Calculated properties

HfSnS2Se2 (space group P3m1) (-4.5% biaxial strain in the (0001) plane) was studied in PET-MAD-S 1.6+D3(BJ) (machine-learned potential), where its volume equals 23 Å³/atom.

Mn1 S2 (space group Pnnm) (+0.75% [100] uniaxial strain) was studied in SevenNet-l3i5 (machine-learned potential), where its volume equals 14 Å³/atom. When unstrained Mn1 S2 (Pa-3) is measured, the volume is 18.76 Å³/atom (diffraction).

Fe1 Li2 Te2 (space group P-4m2) ((001) biaxial strain, ε = -0.5%) was studied in SevenNet-l3i5 (machine-learned potential) (remark: not the ground state), where its volume equals 26 Å³/atom.

Within rigid-ion Morse (force field), Ba2 O6 Sn1 Ti1 (space group P4/mmm) ((100) biaxial strain, ε = -0.8%) is found to have a volume of 13 Å³/atom.

Y3Sc4GaN8 (space group Pmmm) (-2% uniaxial strain along [100]) was studied in GGA-PBEsol, where its volume equals 12 Å³/atom.

orthorhombic BaTiO3 ((001) biaxial strain, ε = +3.6%) was studied in MACE-MPA-0 (machine-learned potential), where its volume equals 14 Å³/atom. When unstrained BaTiO3 (Amm2) is measured, the volume is 12.87 Å³/atom (diffraction).

Within MACE-MPA-0 (machine-learned potential), LaPb2TaO6 (space group C2/m) (-1.2% biaxial strain in the (001) plane) is found to have a volume of 16 Å³/atom.

Within MS2, NiAs-type TiAs (space group P6_3/mmc) ((0001) biaxial strain, ε = +1.6%) is found to have a volume of 18 Å³/atom.